Formula  Space group  System  Method  Remark  Result  expt.
scheelite-type barium molybdate  -  -  DFT (PBE)  without LO-TO splitting  top optical phonon 876 cm-1  highest zone-centre phonon 892 cm⁻¹ (spontaneous Raman)
Hg7InS6Cl5  P-1  -  vdW-DF2  -  lattice constant a 7.803 Å; lattice constant b 10.951 Å; lattice constant c 14.411 Å; cell angle α 109.69 degrees; cell angle β 105.76 degrees; cell angle γ 92.91 degrees  -
rock-salt NbC  Fm-3m  -  DFT (PBE)  -  bulk modulus 302 GPa  bulk modulus 296 GPa
CaB4O7  P21/c  -  BLYP  -  volume 11 Å³/atom  -
α-KHF2  I4/mcm  -  r2SCAN meta-GGA  the highest polar mode's  TO phonon at Γ 1365 cm⁻¹  -
HgCl  I4/mmm  -  r2SCAN meta-GGA  -  volume 28 Å³/atom  volume 27.35 Å³/atom (diffraction)
Nd3Te4  I-43d  -  r²SCAN-L  4f moments left out  net moment 0.0 μB/atom  -
cubic Laves phase Ru2La  -  -  rev-vdW-DF2  -  net moment 0.0 μB/atom  -
CuSe3Br  Pmna  -  vdW-DF-cx  -  bulk modulus 25 GPa  -
Ti4O7  P-1  -  r²SCAN+U  -  energy of formation -3.2 eV/atom  formation enthalpy -3404.5 kJ/mol, or -3.2078 eV/atom (single crystal, 298.15 K, 3rd law equilibria)
rutile CrO2  P42/mnm  -  DFT (PBEsol)  -  volume 9 Å³/atom  volume 9.50 Å³/atom (diffraction)
CaZn2P2  P-3m1  -  HSE06+D3  -  energy of formation -0.8 eV/atom  -
C15 Co2Zr  -  -  DFT (PBE)  -  lattice constant a 6.902 Å  a = 6.9 Å (C15)
YLF  I4_1/a  -  rev-vdW-DF2  without LO-TO splitting  top optical phonon 466 cm-1  highest zone-centre phonon 447 cm⁻¹ (Raman)
ZrLa2S5  Pnma  at the r2SCAN geometry  G0W0@PBE  -  theoretical band gap 2.2 eV  -
paramelaconite (Cu4O3)  -  -  DFT (PBE)  -  energy of formation -0.5 eV/atom  -
C15 Ni2Sc  -  -  PBE+D3  -  volume 13 Å³/atom  volume 13.84 Å³/atom (diffraction)
AlTi4N3  P63/mmc  -  HSEsol  -  elastic constant C33 425 GPa; elastic constant C44 186 GPa; elastic constant C66 176 GPa  -
double perovskite strontium yttrium tantalate  -  -  r²SCAN+D4  -  energy of formation -3.5 eV/atom  -
carbon  Fd-3m  -  r²SCANh  -  highest phonon at Γ with LO-TO splitting 1351 cm⁻¹  zone-centre LO phonon 1335 cm⁻¹ (diamond)
lacunar spinel V4GaS8  F-43m  -  r²SCAN+D4  -  isotropic shear modulus 52.5 GPa; isotropic Young's modulus 131 GPa; isotropic Poisson's ratio 0.244; elastic constant C11 143 GPa; elastic constant C12 56.1 GPa; elastic constant C13 56.1 GPa  -
ThSi  Pnma  -  OFR2  -  volume 24 Å³/atom  volume 24.08 Å³/atom (diffraction)
α-manganese sulfide  -  -  optB88-vdW  -  lattice constant a 5.134 Å  a = 5.224 Å (rock salt, diffraction reference card)
cubic double perovskite strontium aluminum niobate  -  -  HSE06 hybrid DFT  -  theoretical band gap 4.6 eV  -